DFT results

Calculations on K2MgSb (P4/nmm) (wavelength: 555, thickness: 200) with DFT (PBEsol) yield a contrast of the reflectance between polarisations at 555 nm of 11 points.

With r2SCAN meta-GGA, we obtain for Nb2Ti2V3Zn5 (P-6m2) (remark: the magnetic order is undecided) a largest atomic moment of 0.56 μB, a magnetisation of 0.11 T, a size of the spin polarisation at Fermi level of 10 % and a lead of parallel spins over the best other order of 0.0 meV per magnetic atom.

Calculations on cupric oxide (P2_1/c) with r2SCAN+U yield a largest atomic moment of 0.64 μB, a magnetisation of 0.00 T and a lead of parallel spins over the best other order of -70 meV per magnetic atom. In the lab, CuO (monoclinic tenorite, AF1 collinear AFM phase, C2/c) shows an ordered moment of 0.68 μB (for Cu, neutron diffraction).

Calculations on Cu4Si (P2_13) with r2SCAN meta-GGA yield a width of the hyperbolic range of photon energy of 0.00 eV, a chroma C* of 5, a lightness L* of 84, a redness a* of -4, a yellowness b* of 3 and a least plasma energy over polarisations of 3.54 eV.

With r2SCAN meta-GGA, we obtain for ordered In0.5Ga0.5Te0.5Se0.5 (R3m) a formation energy of -0.56 eV per atom.

With r2SCAN+U, we obtain for NaCuO (I4/mmm) (temperature: 300) a lattice thermal conductivity in its best direction at 300 K by the Boltzmann equation in r2SCAN+U of 5.37 W/(m K), a mean lattice thermal conductivity with one isotope of each element at 300 K by the Boltzmann equation in r2SCAN+U of 5.39 W/(m K), a share of the heat-carrying phonons' scattering that is by four-phonon collisions at 300 K by the Boltzmann equation in r2SCAN+U of 10.0 %, a free path beyond which half of the heat is carried at 300 K by the Boltzmann equation in r2SCAN+U of 25.3 nm, a lattice thermal conductivity along a at 300 K by the Boltzmann equation in r2SCAN+U of 5.37 W/(m K) and a lattice thermal conductivity along b at 300 K by the Boltzmann equation in r2SCAN+U of 5.37 W/(m K).

With r2SCAN meta-GGA, we obtain for W3S4 (R-3) a shear modulus of 30 GPa and a Young's modulus of 79 GPa.

With r2SCAN meta-GGA, we obtain for ordered NiGa0.5Al0.5 (P-6m2) a net magnetic moment of 0.00 μB per atom.

With r2SCAN+rVV10, we obtain for Bi2Mo3Te3 (C2/m) a bulk modulus of 33 GPa.

Calculations on AgKS (Cmcm) with r2SCAN+rVV10 yield a net magnetic moment of 0.00 μB per atom.

Calculations on HgSe2 (P3_121) (temperature: 600, bands: hse06, carriers: electrons, doping: 19) with strained cells' stresses (r2SCAN+rVV10) yield a longitudinal modulus, as AMSET was given it of 42 GPa.

Calculations on germanium monoxide (R3) with r2SCAN meta-GGA yield a shear modulus of 27 GPa and a Young's modulus of 67 GPa.